Computed values

B$_2$Ga$_3$InN$_6$ in No. 156
functional: rev-vdW-DF2
average DOS within approximately ±0.4 eV of the Fermi level: 0.347 states/eV per atom

Fe$_2$O$_{14}$P$_4$Sr in No. 2, spins ferromagnetic
functional: r²SCAN
calculated bandgap energy: 1.72 eV

NaMgAs in P4/nmm, -0.5% uniaxial strain along [100]
functional: GGA-PBEsol
calculated direct band gap: 0.999 eV

full-Heusler Ga$_2$IrLi
functional: GGA-PBEsol
volume: 13.6 Å³ per atom
measured: volume 13.53 Å³/atom (diffraction)